1. monoclinic LaY3Ge2Mo2O16 (C2, no. 5), biaxial ε_∥ = +1.5%, (010) plane: r2SCAN meta-GGA lattice constant a 7.412 Å, lattice constant b 11.02 Å, lattice constant c 7.385 Å, density 5.502 g/cm³, mean distance to the nearest neighbour 1.886 Å, shortest distance from Ge to its first shell of neighbours 1.781 Å
2. orthorhombic PtPd2Ti3Ge2Si (Amm2, no. 38), under uniaxial strain of +2% in the [001] direction: r2SCAN meta-GGA lattice constant a 3.672 Å, lattice constant b 11.32 Å, lattice constant c 6.654 Å, density 8.705 g/cm³, mean distance to the nearest neighbour 2.552 Å, shortest distance from Pd to its first shell of neighbours 2.480 Å
3. monoclinic ordered Sn0.5Ge0.5Se (Pm, no. 6), under uniaxial strain of -1.5% in the [010] direction: r2SCAN+rVV10 lattice constant a 9.236 Å, lattice constant b 3.910 Å, lattice constant c 11.31 Å, density 5.682 g/cm³, mean distance to the nearest neighbour 2.628 Å, shortest distance from Se to its first shell of neighbours 2.547 Å
4. tetragonal SnZrO4 (I41md, no. 109): HSE06 hybrid DFT lattice constant a 6.800 Å, lattice constant c 6.463 Å, density 6.088 g/cm³, mean distance to the nearest neighbour 2.069 Å
5. trigonal Li14P2N6O3 (P-3, no. 147), biaxial ε_∥ = -1.2%, (0001) plane: r2SCAN meta-GGA lattice constant a 5.558 Å, lattice constant c 7.999 Å, density 2.260 g/cm³, mean distance to the nearest neighbour 1.840 Å, shortest distance from O to its first shell of neighbours 1.755 Å, longest distance from O to its first shell of neighbours 1.987 Å; vs measured: unstrained Li14P2N6O3 (P-3): a = 5.688, c = 8.085 Å (powder X-ray diffraction)
6. cation-ordered rock-salt NbLi3O4: HSE06 hybrid DFT lattice constant a 8.385 Å, density 4.005 g/cm³, mean distance to the nearest neighbour 1.969 Å; vs measured: a = 8.43 Å (body-centred cubic)
7. monoclinic C3H9ClSi (P21/m, no. 11): HSE06+D3 lattice constant a 6.266 Å, lattice constant b 7.634 Å, lattice constant c 6.551 Å, density 1.152 g/cm³, mean distance to the nearest neighbour 1.218 Å, β of the conventional cell 91.57 °; vs measured: a = 6.292, b = 7.735, c = 6.745 Å (single crystal, 157 K, single-crystal X-ray diffraction, on the paper's own axes)
8. rhombohedral Pd5Co (R32, no. 155): DFT (PBEsol) lattice constant a 4.693 Å, lattice constant c 13.34 Å, density 11.57 g/cm³, mean distance to the nearest neighbour 2.702 Å, shortest distance from Co to its first shell of neighbours 2.709 Å, longest distance from Co to its first shell of neighbours 2.714 Å
9. tetragonal BeMgSi2As4 (I-4, no. 82): HSE06 hybrid DFT lattice constant a 5.565 Å, lattice constant c 10.87 Å, density 3.838 g/cm³, mean distance to the nearest neighbour 2.349 Å, shortest distance from Mg to its first shell of neighbours 2.542 Å, longest distance from Mg to its first shell of neighbours 2.542 Å
10. tetragonal SrSb4O6Br2 (I4/mmm, no. 139), biaxial ε_∥ = -0.75%, (001) plane: HSE06+D3 lattice constant a 3.752 Å, lattice constant c 33.02 Å, density 5.935 g/cm³, mean distance to the nearest neighbour 2.314 Å, shortest distance from Br to its first shell of neighbours 3.077 Å, longest distance from Br to its first shell of neighbours 4.230 Å
11. triclinic C5H9NO6S (P-1, no. 2), under uniaxial strain of -1.5% in the [001] direction: HSE06+D3 lattice constant a 5.666 Å, lattice constant b 8.931 Å, lattice constant c 9.476 Å, density 1.651 g/cm³, mean distance to the nearest neighbour 1.135 Å, shortest distance from H to its first shell of neighbours 1.016 Å; vs measured: C5H9NO6S (P-1): a = 5.666, b = 9.015, c = 9.775 Å (295 K, X-ray diffraction, on the paper's own axes)
12. rhombohedral HfCdO3 (R-3, no. 148): HSE06 hybrid DFT lattice constant a 5.502 Å, lattice constant c 15.03 Å, density 8.572 g/cm³, mean distance to the nearest neighbour 2.078 Å